Computed values

DFT-HSE06 gives barium ditelluride (space group I4/mcm) a computed direct gap E_g^dir of 1.95 eV, a mass per unit volume of 5.56 g/cm^3 and an energy relative to competing phases of -19 meV per atom.
DFT-HSE06 predicts that Ba2AsCl (space group R-3m) has a computed direct gap E_g^dir of 1.73 eV.
DFT-HSE06 predicts that In5SnSb3Te (space group P1) has a computed direct gap E_g^dir of 0.23 eV, a mass per unit volume of 5.52 g/cm^3 and an energy relative to competing phases of 11 meV per atom.
DFT-HSE06 gives Mg2SnSe4 (space group Pnma) a computed direct gap E_g^dir of 2.40 eV, a computed SOC-corrected band gap of 2.26 eV, a mass per unit volume of 4.53 g/cm^3 and an energy relative to competing phases of -2 meV per atom.
In experiments on RuTe2 (phase not stated), the band gap is 0.25 eV. In experiments on RuTe2 (pyrite, Pa-3), the density is 9.066 g/cm³. r2SCANh gives marcasite-type ruthenium ditelluride a computed direct gap E_g^dir of 1.81 eV, a computed SOC-corrected band gap of 0.99 eV, a mass per unit volume of 8.63 g/cm^3 and an energy relative to competing phases of -491 meV per atom.
HSEsol gives BaSrO2 (space group R-3m) a computed direct gap E_g^dir of 3.85 eV, a computed SOC-corrected band gap of 3.78 eV, a mass per unit volume of 5.77 g/cm^3 and an energy relative to competing phases of 22 meV per atom.
In experiments on SnS2 (P-3m1), the smallest direct gap is 2.88 eV (optical measurement) and the density is 4.49 g/cm³. HSE06+D3 predicts that 2H-tin disulfide (space group P-3m1) has a computed direct gap E_g^dir of 2.84 eV, a mass per unit volume of 4.64 g/cm^3 and an energy relative to competing phases of -81 meV per atom.
DFT-HSE06 gives Tl2CdSnS4 (space group I-42m) a computed direct gap E_g^dir of 1.44 eV and a computed SOC-corrected band gap of 1.22 eV.
When Sr4Ta2O9 (cubic) is measured, the band gap is 4.81 eV (powder). r2SCANh predicts that Sr4Ta2O9 (space group P-3c1) has a computed direct gap E_g^dir of 5.57 eV, a computed SOC-corrected band gap of 5.56 eV, a mass per unit volume of 6.24 g/cm^3 and an energy relative to competing phases of 42 meV per atom.
DFT-HSE06 predicts that molybdenum(III) oxide (space group R-3c) has a computed direct gap E_g^dir of 0.39 eV and a mass per unit volume of 7.42 g/cm^3.
DFT-HSE06 predicts that YTa3O9 (space group P21/m) has a computed direct gap E_g^dir of 5.11 eV and a computed SOC-corrected band gap of 4.93 eV.
In the lab, Sr0.6Ba0.4Nb2O6 (alloy, tetragonal tungsten bronze, P4bm) shows an optical gap of 3.85 eV (single crystal, spectroscopic ellipsometry). DFT-HSE06 gives Ba2Sr3Nb10O30 (space group P1) a computed direct gap E_g^dir of 4.17 eV.